DFT results

- Ge3Sb4 [R-3m]: r²SCAN+rVV10 mass per unit volume 5.93 g/cm^3, energy relative to competing phases 85 meV/atom, cohesion energy 3.25 eV per atom, density of states at the Fermi level 0.15 per eV per atom
- TiIrF5 [Amm2]: r²SCAN+U mass per unit volume 6.13 g/cm^3, energy relative to competing phases 117 meV/atom, density of states at the Fermi level 0.23 per eV per atom
- CoGaAl2 [Cm]: r2SCAN meta-GGA energy relative to competing phases 16 meV/atom
- ZrRuP2 [Pbcm]: r²SCAN+rVV10 formation energy -0.95 eV per atom
- LaCu5Si [P21/m]: r2SCAN meta-GGA total magnetic moment per atom 0.00 μB per atom
- Mg2Al4ZrSiN8 [Pm]: r2SCAN meta-GGA computed bandgap 2.18 eV
- MgBe3O4 [Pca21]: HSE06 hybrid DFT total magnetic moment per atom 0.00 μB per atom
- ThCo2Si2 [I4/mmm], double counting: fixed, bands: r2scan, kelvin: 600: r²SCAN+DMFT at 600 K with a fixed double counting, paramagnetic paramagnetic DMFT band gap 0.0 eV, mass renormalisation factor within DMFT 1.49, maximum single-axis long-lived local moment of the paramagnetic phase from DMFT 0.28 μ_B, max. local √⟨m_z²⟩ (DMFT) 1.36 μ_B
- Ag2CoGe2Te5 [Pca21]: r²SCAN+rVV10 mass per unit volume 7.14 g/cm^3, energy relative to competing phases 52 meV/atom, cohesion energy 3.25 eV per atom, density of states at the Fermi level 0.08 per eV per atom
- Fe3O4(OH)·2H2O [Cc]: r²SCAN+U+rVV10 computed smallest direct gap 2.39 eV
- SrW3 [P4/nmm]: r2SCAN meta-GGA total magnetic moment per atom 0.06 μB per atom
- Ag4TeO5 [C2/c]: HSE06 hybrid DFT computed smallest direct gap 1.00 eV
- InSnSiN3 [Pna21]: r²SCAN+rVV10 computed smallest direct gap 2.25 eV
- BeRh2SiS6 [P21/c], no spin: r²SCAN+rVV10 mean atomic volume 17.2 Å³ per atom
- Ca2LuY2Co5C5 [P42/mmc]: r2SCAN meta-GGA bulk elastic modulus 114 GPa
- KMnCoGa2P [P4/nmm]: r2SCAN meta-GGA largest local moment 3.47 μ_B, magnetization 0.00 T, magnitude of the spin polarization at the Fermi level 0.00 %, energy of the lowest non-ferromagnetic order relative to the ferromagnetic state -173 meV per magnetic atom
- MgInZrN3 [Pmma]: r2SCAN meta-GGA mean atomic volume 11.8 Å³ per atom
- monoclinic AgO: r²SCAN+U mean atomic volume 13.5 Å³ per atom; vs expt.: volume 13.25 Å³/atom (diffraction)
- Li2CaCrC2H2 [Cmcm]: r2SCAN meta-GGA formation energy -0.09 eV per atom
- YCuS2 [P21/c], (102) surface: r2SCAN meta-GGA surface energy per unit area 0.50 J/m²
- ordered ZnGaAlAs2Se0.5S0.5 [P3m1], light: 638, lifetime: 1, gap: HSE06, bands: semilocal: a photovoltaic cell's simulation (drift-diffusion, with HSE06's gap and AMSET on r²SCAN's bands) power conversion efficiency under 638 nm laser illumination 55.2 %, open-circuit voltage (VOC) at a laser wavelength of 638 nm 1.42 V, short-circuit responsivity under a 638 nm laser 488 mA/W, fill factor (FF) under a 638 nm laser 80 %
- LaYGa2O6 [Ibca]: r2SCAN meta-GGA mean atomic volume 13.0 Å³ per atom
- Mg3Mn2O5 [R-3m]: r²SCAN+U bulk elastic modulus 163 GPa
- La4Fe6O15 [Cm]: r2SCAN meta-GGA formation energy -2.51 eV per atom
- HfW2O6 [Pbcn]: r2SCAN meta-GGA formation energy -2.63 eV per atom
- BaU2O7 [I4/mmm]: r²SCAN+U modulus of rigidity (G) 41 GPa, modulus of elasticity in tension 100 GPa
- FeGa2Sn [Pm]: r2SCAN meta-GGA formation energy 0.00 eV per atom
- Ag2ZnPtS4 [P3m1]: r²SCAN+rVV10 total magnetic moment per atom 0.00 μB per atom
- CrO(SO4) [C2/c]: r²SCAN+U formation energy -1.69 eV per atom
- Cu4HfO4 [P4122]: r2SCAN meta-GGA mean atomic volume 12.7 Å³ per atom
- Sc3N [P6322]: r2SCAN meta-GGA mass per unit volume 3.41 g/cm^3, energy relative to competing phases 114 meV/atom, cohesion energy 5.21 eV per atom, density of states at the Fermi level 0.48 per eV per atom
- Au2GaSi2 [Pmm2]: r2SCAN meta-GGA total magnetic moment per atom 0.00 μB per atom